SrGa2Si2O8 feldspar: theory against experiment

### Volume
| source | value | notes |
|---|---|---|
| DFT (r2SCAN) | 14.06 Å³/atom | calculated |
| experiment | 13.97 Å³/atom | diffraction |